Computed values

[r2SCAN] TiRuP (space group Pnma): atomic volume = 13.7 Å³ per atom
[r2SCAN+D4] NO2 (space group P-1): atomic volume = 12.9 Å³ per atom [experiment: NO2 (P21/c): volume 13.54 Å³/atom (228 K, diffraction)]
[PBE] LuSc(BO3)2 (space group R-3): atomic volume = 10.9 Å³ per atom
[PBE] α-caustic soda (space group Cmcm): atomic volume = 11.4 Å³ per atom [experiment: NaOH (P21/m): volume 10.98 Å³/atom (diffraction)]
[r2SCAN+rVV10] PbThF6 (space group Pc): atomic volume = 13.7 Å³ per atom
[r2SCAN+rVV10] Tl2PtS2 (space group Pnma): atomic volume = 23.9 Å³ per atom
[r2SCAN] anti-K2NiF4-type Ba4As2O: atomic volume = 33.0 Å³ per atom
[r2SCAN+rVV10] KPd2O3 (space group R-3m): atomic volume = 16.3 Å³ per atom [experiment: volume 16.66 Å³/atom (293 K, diffraction)]
[r2SCAN+U] Li2CrReO6 (space group R3): atomic volume = 9.6 Å³ per atom
[PBE] LaPtSb (space group P63mc): atomic volume = 25.6 Å³ per atom
[PBE] NaTe (space group Im-3m): atomic volume = 57.0 Å³ per atom
[PBEsol] KTiSe2 (space group R-3m): atomic volume = 23.0 Å³ per atom